First-principles data

B1 lanthanum monotelluride by GGA-PBEsol → bulk modulus 62 GPa; vs experimental value: bulk modulus 60.6 GPa
TiN (Fm-3m), at 9 GPa by GGA-PBE → bulk modulus 315 GPa; vs experimental value: TiN (cubic, Fm-3m) at ambient pressure: bulk modulus 325 GPa
B20 RuGe (P213, No. 198) by GGA-PBEsol → bulk modulus 198 GPa
half-Heusler TiNiSi by MACE-MPA-0+D3(BJ) (machine-learned potential) → bulk modulus 160 GPa
Hg4Te3Se (P-43m) by Stillinger-Weber (force field) → bulk modulus 44 GPa
orthorhombic HfPtS2Se2 (Imm2, No. 44) by MACE-MPA-0 (machine-learned potential) → bulk modulus 39 GPa
rock-salt AgBr (Fm-3m) by GGA-PBEsol → bulk modulus 53 GPa; vs experimental value: bulk modulus 40.6 GPa (rock salt, single crystal, from stiffness constants)
cubic Ag3Sb (Pm-3m, No. 221) by optB88-vdW → bulk modulus 85 GPa
cubic Na2VNbO6 (Fm-3m, No. 225) by SevenNet-0 (machine-learned potential) → bulk modulus 171 GPa
BaLiTeF (P4/nmm) by LDA → bulk modulus 43 GPa
cubic strontium titanate, on the lattice of CaTiO3 by GGA-PBEsol → bulk modulus 220 GPa; vs experimental value: unstrained SrTiO3 (Pm-3m): bulk modulus 179 GPa
rhombohedral PtNi3Si8 (R-3m, No. 166) by MACE-MPA-0 (machine-learned potential) → bulk modulus 151 GPa
tetragonal Th2SbO2I (P4mm, No. 99), on the lattice of Th2AsO2I by r²SCAN → bulk modulus 35 GPa
W (Im-3m) by SevenNet-0 (machine-learned potential) → bulk modulus 300 GPa; vs experimental value: bulk modulus 323 GPa
NbC (Fm-3m), on the lattice of VC by GGA-PBEsol → bulk modulus 758 GPa; vs experimental value: unstrained NbC (NaCl type, Fm-3m): bulk modulus 311 GPa
cubic VIrSi (F-43m, No. 216) by LDA → bulk modulus 225 GPa
rhombohedral ScIn2GaO6 (R3, No. 146) by LDA → bulk modulus 195 GPa
trigonal Sc5InN6 (P-3m1, No. 164) by MACE-MPA-0 (machine-learned potential) → bulk modulus 184 GPa
wurtzite GaN (P63mc) by LDA → bulk modulus 199 GPa; vs experimental value: bulk modulus 210 GPa (isotropic average of measured elastic constants)
monoclinic TiRuNi2Si8 (P2/m, No. 10) by PET-OMat-S (machine-learned potential) → bulk modulus 137 GPa
wurtzite LiF (P63mc) by GGA-PBEsol → bulk modulus 55 GPa; vs experimental value: LiF (Fm-3m): bulk modulus 67.1 GPa
silicon-I by CHGNet 0.3.0 (machine-learned potential) → bulk modulus 70 GPa; vs experimental value: bulk modulus 98 GPa (cubic diamond, 298 K)
cubic Mg4VN4 (P-43m, No. 215) by GGA-PBEsol → bulk modulus 133 GPa
Ga3NAs2 (P3m1) by PET-OMat-S (machine-learned potential) → bulk modulus 72 GPa